Simulation summary

| Compound | Symmetry | Case | experimental value | Theory | Remark | Result |
|---|---|---|---|---|---|---|
| InNiBi | No. 216 | (110) surface, 11.2-Å-thick slab | - | DFT (r2SCAN) | - | E_vac − EF 4.28 eV |
| Ba2Sr3In5Sn | No. 187 | neutral strontium vacancy (5-fold site), 33-atom supercell | - | hybrid DFT (HSE06) | - | density of electronic states g(E) within roughly 0.4 eV on either side of the Fermi level 0.399 states/eV per atom |
| NdCoAsO | No. 129 | - | ordered moment = 1.39 μB (tetragonal ZrCuSiAs type, for Nd, 0.3 K, powder neutron diffraction) | PBEsol+SOC | - | density of electronic states g(E) within roughly 0.2 eV on either side of the Fermi level 1.825 states/eV per atom; largest local spin magnetic moment μ_spin 2.806 Bohr magnetons; magnitude of the largest atomic orbital magnetic moment 2.148 Bohr magnetons |
| MgCd2ZnS4 | R3m | - | - | SCAN | - | theoretical largest Eg near the Fermi energy 1.930 eV; theoretical gap between the highest occupied and lowest unoccupied levels 1.930 eV |
| AgAuCuSn | - | (010)-oriented slab, approximately 9 Å thick, indexed in the ordered unit cell, with Ni on the outermost Ag sites | - | DFT (PBEsol) | - | density of electronic states g(E) within roughly 0.2 eV on either side of the Fermi level 0.466 states/eV per atom |
| Sc3SiN | - | (100)-oriented slab, approximately 9 Å thick, indexed in the ordered unit cell, with Lu on the outermost Sc sites | - | optB88-vdW | - | density of electronic states g(E) within roughly 0.2 eV on either side of the Fermi level 0.871 states/eV per atom |
| CoAu3Al6 | No. 156 | copper replacing gold (next to 7 Al), substituted fraction x = 1/12 | - | hybrid DFT (HSE06) | - | substitution energy 0.43 eV |
| CoCu2Al | R3m | (11-20) surface, 5.2 Å film | - | DFT (PBEsol) | - | net magnetic moment μ 0.32 Bohr magnetons per atom |
| MnRu3 | No. 59 | - | - | DFT (r2SCAN) | - | formation energy from the elements 0.13 eV/atom |
| CaHfIr | No. 129 | (100) surface, 11.2-Å-thick slab | - | r2SCAN+SOC | - | theoretical band gap 0.00 eV |
| ordered Mg0.4Cd0.6S0.2Te0.8 | No. 8 | antimony replacing magnesium, substituted fraction x = 1/6 | - | DD-PBE0 | - | theoretical largest Eg near the Fermi energy 1.001 eV; theoretical gap between the highest occupied and lowest unoccupied levels 1.001 eV; total magnetization of the cell 1 Bohr magnetons; largest local spin magnetic moment μ_spin 0.446 Bohr magnetons |
| delta′-Ti2N | I41/amd | Se substituting for N, 1 in 10 | - | DFT (PBEsol) | - | substitution energy 4.90 eV |
| ordered Cd0.25Zn0.75Se0.625S0.125Te0.25 | No. 8 | - | - | hybrid DFT (HSE06) | - | cell volume per atom 25.5 Å³ per atom |
| SrLaIn | No. 194 | neutral indium-on-strontium antisite defect, 36-atom supercell | - | DFT (PBEsol) | - | theoretical gap between the highest occupied and lowest unoccupied levels 0.000 eV |
| Mo4Cr3 | No. 139 | tungsten replacing chromium (8-fold site), substituted fraction x = 1/15 | - | DFT (PBEsol) | - | substitution energy 0.04 eV |
| La2NiGa6 | No. 225 | (110) surface, 6.2-Å-thick slab | - | DFT (r2SCAN) | - | density of electronic states g(E) within roughly 0.2 eV on either side of the Fermi level 0.619 states/eV per atom |
| CrCuAl | P4/nmm | neutral Cu-on-Al antisite, 24-atom cell, from the pure elements | - | r2SCAN+rVV10 | doubtful: the cells may be in different spin or electronic states, so their differences needn't come from the stated change | formation energy E_f -0.14 eV |
| BaAg2SiSe2Te2 | No. 5 | (100) surface, 7.3-Å-thick slab | - | vdW-DF-cx | - | electron affinity (EA) 3.36 eV |
| full-Heusler TiMn2Ge | - | - | - | DFT (PBEsol) | - | density of electronic states g(E) within roughly 0.2 eV on either side of the Fermi level 0.782 states/eV per atom; mean Fermi velocity ⟨vF⟩ 2.186 10⁵ m/s; near-EF spin polarization -89.27 %; largest local spin magnetic moment μ_spin 1.162 Bohr magnetons |
| orthorhombic LaTaO4 | - | - | - | N12-SX | - | theoretical band gap 5.25 eV |
| BaAgBiTe3 | No. 11 | (010) surface, 4.5-Å-thick slab | - | r2SCAN+rVV10 | - | electron affinity (EA) 3.38 eV |
| In2Ga7BN10 | No. 1 | - | - | PET-OMat-S (machine-learned potential) | - | cell volume per atom 11.8 Å³ per atom |
| Ta2MoN3 | P-6m2 | (11-20) surface, 8.7 Å film | - | DFT (r2SCAN) | - | density of electronic states g(E) within roughly 0.2 eV on either side of the Fermi level 0.388 states/eV per atom |
| ordered Cd0.4Zn0.6Se0.4Te0.6 | No. 8 | - | - | Stillinger-Weber (force field) | without LO-TO splitting | maximum zone-center phonon frequency (no LO-TO splitting) 304 1/cm |
| hR24-WB3 | R-3m | (10-10) surface, 7.5 Å film | - | r2SCAN+SOC | - | surface energy 3.69 J m-2 |
| CdSn2Te3 | No. 139 | (100) surface, 6.6-Å-thick slab | - | hybrid DFT (HSE06) | - | theoretical band gap 0.00 eV |
| LaRhPdGa2 | I-4m2 | Zn substituting for Ga, 1 in 10 | - | DFT (PBEsol) | - | substitution energy 0.65 eV |
| La2Pt8P | Cm | neutral Pt vacancy (site 1 of 5), 33-atom cell | - | MS-PBEl | - | density of electronic states g(E) within roughly 0.4 eV on either side of the Fermi level 0.455 states/eV per atom |
| hexagonal U3O8 | - | - | - | DFT (PBEsol) | - | net magnetic moment μ 0.18 Bohr magnetons per atom |
| ordered YTe0.5S0.5 | No. 194 | selenium replacing sulfur, substituted fraction x = 1/8 | - | r2SCAN+SOC | - | density of electronic states g(E) within roughly 0.4 eV on either side of the Fermi level 0.326 states/eV per atom |
| LaIr2Al3 | No. 63 | - | - | hybrid DFT (HSE06) | doubtful: it includes the strain energy of another functional's geometry | formation energy from the elements -0.99 eV/atom |
| La3Cu2Sn2 | No. 71 | (100) surface, 8.8-Å-thick slab | - | DFT (PBEsol) | - | surface energy 1.09 J m-2 |